MgHg2Te3 [I-4m2] | PBE | compression modulus: 34 GPa
griceite (LiF) | PBEsol | compression modulus: 75 GPa [lab value: bulk modulus 67.1 GPa (rocksalt, 293 K)]
K2NaRhF6 [Fm-3m] | r²SCAN (remark: doubtful) | direction-averaged hole mass m_h (harmonic mean): 6.203 m_e
orthorhombic AlGaNAs [Pmm2] | PBEsol | average volume per atom: 16.0 Å3/atom
cubic ZnTe [F4̄3m], at 1.5 gigapascals | PBE | average volume per atom: 29.0 Å3/atom [lab value: ZnTe (F-43m) at ambient pressure: volume 28.22 Å³/atom (diffraction)]
B2 MgPd, (001) plane strained biaxially by +2% | PET-OMAD-S (machine-learned potential) | energy difference ΔE with respect to the unstrained lattice: 0.336 meV/atom | average in-plane stress (tensile positive): 0.638 GPa
face-centered cubic Zr | PBEsol | mean free path l_e of conduction electrons at 300 K: 1.960 nm
tetragonal MoW₂ [I4/mmm], at the lattice parameters of NbW₂ | r²SCAN | wavenumber of the lowest-lying optical phonon at the Brillouin zone centre (negative if imaginary): 136.4 1/cm
tetragonal TaRuGe [P4/nmm] | r²SCAN | C33: 407.4 GPa | C44: 54.06 GPa | polarization-averaged intraband plasma energy: 4.425 eV | basal-plane Drude plasma energy ħω_p: 4.427 eV | c-axis Drude plasma frequency: 4.421 eV | product of resistivity and electron mean free path, averaged over directions: 11.81 10⁻¹⁶ Ω m²
tetragonal InCu [P4/nmm] | PBEsol | average volume per atom: 17.6 Å3/atom
B1 KF | PBEsol | G_VRH: 18.43 GPa | E_Hill: 46.95 GPa | C11: 73.31 GPa | C12: 15.16 GPa | C44: 13.47 GPa [lab value: shear modulus 17 GPa (rocksalt), Young's modulus 42.58 GPa (NaCl structure, polycrystal, 298 K, Voigt-Reuss-Hill average of single-crystal constants, from single-crystal elastic constants), C11 64.8 GPa (single crystal, 300 K), C12 14.6 GPa (NaCl structure, single crystal, 298 K, adiabatic, ultrasonic), C44 12.32 GPa (cubic, single crystal, 295 K)]
orthorhombic Si₂N₂O [Cmc2₁] | PBE+D3 | direction-averaged hole mass m_h (harmonic mean): 2.245 m_e